First-principles data

FeTeSe (P213, No. 198) | DFT (r2SCAN) | atomic volume 22.2 Å³/atom
HgGaSbTe (Pmn21, No. 31) | r2SCAN+rVV10 | atomic volume 31.2 Å³/atom
Nb2Se (C2/m, No. 12) | DFT (r2SCAN) | atomic volume 18.8 Å³/atom; vs lab value: volume 18.51 Å³/atom (diffraction)
LuMoO4 (P2/c, No. 13), no spin | r2SCAN+rVV10 | atomic volume 11.5 Å³/atom
Zr5In3Si (P63/mcm) | r2SCAN+rVV10 | atomic volume 21.3 Å³/atom
KSbS2 (C2/c, No. 15) | r2SCAN+rVV10 | atomic volume 28.6 Å³/atom
Mg17HgAl11 (Cm, No. 8) | DFT (r2SCAN) | atomic volume 19.8 Å³/atom
Ta3Te2 (P-3m1, No. 164) | r2SCAN+D4 | atomic volume 23.1 Å³/atom
Zr16In8CN8 (P3m1), no spin | DFT (r2SCAN) | atomic volume 17.4 Å³/atom
NaTlNiF6 (P-31c) | hybrid DFT (HSE06) | atomic volume 14.3 Å³/atom
La2Pt4B (P21/m, No. 11), no spin | DFT (r2SCAN) | atomic volume 20.1 Å³/atom
In2S5 (C2/m, No. 12) | r2SCAN+rVV10 | atomic volume 23.6 Å³/atom
MgCrO4 (magnesium chromate(VI)) (C2/m, No. 12) | hybrid DFT (HSE06) | atomic volume 12.4 Å³/atom; vs lab value: volume 12.47 Å³/atom (diffraction)
Cs2Mn3S4 (Ibam) | r2SCAN+U | atomic volume 27.4 Å³/atom; vs lab value: volume 26.86 Å³/atom (diffraction)
Ga3VO6 (Ia-3, No. 206) | r2SCAN+U | atomic volume 10.1 Å³/atom
Bi15InV16O64 (I-4m2) | DFT (r2SCAN) | atomic volume 14.2 Å³/atom